Within DFT (LDA), a sheet of VNbS4 (+2% uniaxial strain along a shortest lattice vector, other dimensions held) (remark: doubtful) is found to have a strain energy of 4.234 meV/atom and an in-plane uniaxial stress (+ tensile, − compressive) of 2.122 N/m.
Ga4Al3NAs6 (R3m) (pressure: 1.5 GPa) was studied in DFT-PBEsol, where its average volume per atom equals 21 Å³/atom.
Within HSE06@PBE, ordered WSe0.5Te1.5 (P3m1) is found to have a calculated bandgap of 1.0 eV.
Within MACE-MPA-0 (machine-learned potential), KRu2S6 (Fd-3m) is found to have a longitudinal sound speed in the polycrystalline material of 3.729 km s⁻¹, a polycrystalline shear wave velocity of 1.107 km s⁻¹ and a Debye characteristic temperature from elastic data of 133.6 K.
Within SevenNet-0 (machine-learned potential), TiNi3 (Pm-3m) (on the lattice of FeNi3) is found to have a longitudinal sound speed in the polycrystalline material of 6.472 km s⁻¹, a polycrystalline shear wave velocity of 2.991 km s⁻¹ and a Debye characteristic temperature from elastic data of 450.5 K.
Within PBE0@PBE, MgCd2ZnTe4 (Pm) (at 4.5 GPa) is found to have a calculated bandgap of 2.8 eV.
tin(IV) oxide (P6322) was studied in DFT-PBE, where its electron effective mass m* equals 0.42 m0. When SnO2 (P42/mnm) is measured, the electron mass is 0.3 m_e (density-of-states).
Within DFT-PBEsol, Cu2NBr (C2) is found to have an a-axis lattice constant of 5.017 Å, a unit-cell parameter b of 5.068 Å, a c of 5.594 Å, a volumetric mass density of 5.426 g/cm³, an average nearest-neighbor distance ⟨dNN⟩ of 1.973 Å and a conventional unit-cell parameter β of 108.0 deg.
Ti3NbN4 (Pm-3m) was studied in DFT-PBEsol, where its bulk elastic modulus equals 310 GPa.
Within PBE+D3(BJ), delta-caesium lead triiodide is found to have a calculated bandgap of 2.5 eV.
ScGa2AlO6 (R3) was studied in HSE03, where its calculated bandgap equals 5.3 eV.
B2 TiPt (Pm-3m) was studied in SevenNet-l3i5 (machine-learned potential), where its average volume per atom equals 16 Å³/atom. When TiPt (Pm-3m) is measured, the volume is 16.26 Å³/atom (diffraction).
Within GLLB-SC, Ca2AsCl (P3m1) is found to have an electron effective mass m* of 0.73 m0.
Al4TeSeS2 (P3m1) (P3m1 ordering, 12% unlike pairs) was studied in PET-OMAD-S+D3(BJ) (machine-learned potential), where its energy per atom referenced to the P3m1-ordered phase with 25% unlike pairs equals -0.413 meV/atom.
BaPt2S3 (P41212) was studied in SevenNet-l3i5 (machine-learned potential), where its formation enthalpy equals -1.0 eV/atom.
Sc2GaAlO6 (Cm) was studied in SevenNet-0 (machine-learned potential) (remark: without LO-TO splitting), where its maximum zone-center phonon frequency (no LO-TO splitting) equals 733 cm^-1.
Within SevenNet-l3i5 (machine-learned potential), ordered Ge1.5Si1.5N4 (C2) (+2.4% (010) biaxial strain) is found to have an average volume per atom of 11 Å³/atom.
ScBi2AlO6 (R3) (+2% (0001) biaxial strain) was studied in AM05, where its calculated bandgap equals 2.8 eV.
Within DFT-r2SCAN, NbTi3Se8 (P-4m2) (at 1 GPa) (remark: doubtful) is found to have an electronic density of states near the Fermi level (within about 0.4 eV) of 0.446 states/eV per atom and a DOS spin polarization near EF of 45.04 %.
Within PBE+D3(BJ), 1T-SnSe2 (P-3m1) (+1.5% uniaxial strain along [1-100]) is found to have an average volume per atom of 26 Å³/atom. In the lab, unstrained SnSe2 (P-3m1) shows a volume of 25.74 Å³/atom (diffraction).
Within DFT (LDA), Al3BiAsSb (P3m1) is found to have a bulk elastic modulus of 57 GPa.
Within DFT-r2SCAN, W2GeSi3 (P2/m) is found to have a formation enthalpy of -0.2 eV/atom.
Mo4S5Se3 (Pm) (+1.6% biaxial strain in the (001) plane, other dimensions held) was studied in PBE+D3(BJ), where its directionally averaged hole effective mass (harmonic mean) equals 0.737 m0, its strain energy equals 6.901 meV/atom and its half-trace of the in-plane stress tensor (compression negative) equals 3.905 GPa.
Within DFT-r2SCAN, stannite copper cadmium tin selenide (I-42m) is found to have a formation enthalpy of -0.5 eV/atom.
SbBN2 (P-6m2) was studied in rev-vdW-DF2, where its average volume per atom equals 12 Å³/atom.
GaAl2As2P (P3m1) was studied in HSE06+D3(BJ), where its calculated bandgap equals 1.9 eV.
ordered W0.5Mo0.5O3 (P4cc) (-1.5% (100) biaxial strain) was studied in DFT-PBEsol, where its strain energy equals 3.310 meV/atom and its half-trace of the in-plane stress tensor (compression negative) equals -2.772 GPa.
Within DFT-PBE, MnFe2Ni2 (I4mm) (+1% uniaxial strain parallel to [001]) is found to have an avg. transverse strain εT of -0.343 %.
Within DFT-PBE, wurtzite SiGe (P63mc) is found to have a directionally averaged hole effective mass (harmonic mean) of 0.165 m0.
ordered Cd0.75Zn0.25S (P3m1) was studied in DFT (LDA), where its calculated min. direct gap equals 1.000 eV.
AuN2 (Fmmm) (on the lattice of AuO2) was studied in rev-vdW-DF2, where its electronic density of states near the Fermi level (within about 0.2 eV) equals 0.750 states/eV per atom and its Fermi-surface average of vF equals 3.199 10⁵ m/s.
Within PET-OMAD-S (machine-learned potential), WO3 (P4/nmm) is found to have an average volume per atom of 14 Å³/atom. In experiments on it, the volume is 13.83 Å³/atom (diffraction).